In2AlP2Sb [I-4m2, no. 119], biaxial ε_∥ = -0.75%, (001) plane; PBE; theoretical direct gap E_g,dir: 0.255 eV
Mg3GaAlO6 [R3m]; LDA; theoretical direct gap E_g,dir: 3.083 eV
Pb2SnTiO6 [Amm2, no. 38]; HSEsol; theoretical direct gap E_g,dir: 3.128 eV
TeI2 (tellurium diiodide) [P4_2/mnm, no. 136]; r²SCAN+D4; theoretical direct gap E_g,dir: 1.028 eV
In2AlN3 [Cmc2_1, no. 36], biaxial ε_∥ = +2%, (001) plane; PBE; theoretical direct gap E_g,dir: 0.478 eV
Cs2PdAs2 [Cmcm, no. 63]; r2SCAN; theoretical direct gap E_g,dir: 1.203 eV
ScInAl2N4 [I-4, no. 82], +2.4% uniaxial deformation along [001], cell otherwise fixed; HSE06; theoretical direct gap E_g,dir: 3.840 eV
HfCl4 (hafnium tetrachloride) [P2/c, no. 13], -3% uniaxial deformation along [001], cell otherwise fixed; HSE06@PBE; theoretical direct gap E_g,dir: 5.451 eV
dolomite-type MgCdC2O6 [R-3], +5.4% shear strain between [1-100] and [0001]; PBE+D3(BJ); theoretical direct gap E_g,dir: 4.271 eV
SnSi7 [P-43m, no. 215], biaxial ε_∥ = -1%, (001) plane; PBE (remark: doubtful: the gap is so narrow that the bands may be crossed or inverted); theoretical direct gap E_g,dir: 0.144 eV
Na3In2CoO6 [C2/m]; HSE03; theoretical direct gap E_g,dir: 4.018 eV
Cd2SeTe [Pmn2_1, no. 31], applied [001]–[100] shear of +4.5%; HSE06@PBE; theoretical direct gap E_g,dir: 0.998 eV
Ga2AlAs2Sb [Imm2, no. 44], -0.75% uniaxial strain parallel to [100]; HSE06@PBE; theoretical direct gap E_g,dir: 1.094 eV
SrPbTi2O6 [I-42m, no. 121]; rev-vdW-DF2; theoretical direct gap E_g,dir: 2.039 eV
4H-silicon [P6_3/mmc, no. 194]; PBEsol; theoretical direct gap E_g,dir: 1.202 eV [experimental value: Si (phase not stated): smallest direct gap = 3.4 eV (4.2 K, at the Γ point)]
BaSrHf2O6 [P4/mmm, no. 123]; r2SCAN; theoretical direct gap E_g,dir: 4.223 eV
orthorhombic lithium magnesium nitride; PBE; theoretical direct gap E_g,dir: 2.379 eV [experimental value: LiMgN (alloy, Fm-3m): band gap = 3.3 eV]
Mg4ZnO5 [Immm, no. 71], lattice parameters set to Mg4CdO5 values; PBE; theoretical direct gap E_g,dir: 3.227 eV
InGaAl2N4 [P-42m], +4.5% biaxial strain in the (100) plane, other dimensions held; PBEsol; theoretical direct gap E_g,dir: 1.437 eV
RbLaF4 [R-3m], +1.6% biaxial strain in the (0001) plane, other dimensions held; optB88-vdW; theoretical direct gap E_g,dir: 6.290 eV
Sr2PbHf3O9 [P4/mmm], +3.6% shear strain between [100] and [001]; PBE0@PBE; theoretical direct gap E_g,dir: 5.240 eV
Au2GaAlS4 [I-4, no. 82]; HSE06@PBE; theoretical direct gap E_g,dir: 1.177 eV
W3MoS8 [Imm2, no. 44], biaxial ε_∥ = -2%, (010) plane; r2SCAN; theoretical direct gap E_g,dir: 1.538 eV [experimental value: Mo0.25W0.75S2 (alloy, P63/mmc): band gap = 2.27 eV (1 layer, 300 K, scanning tunnelling spectroscopy)]
Ga4Se3S [P3m1, no. 156], biaxial ε_∥ = -3.6%, (0001) plane; PBE0@PBE; theoretical direct gap E_g,dir: 3.349 eV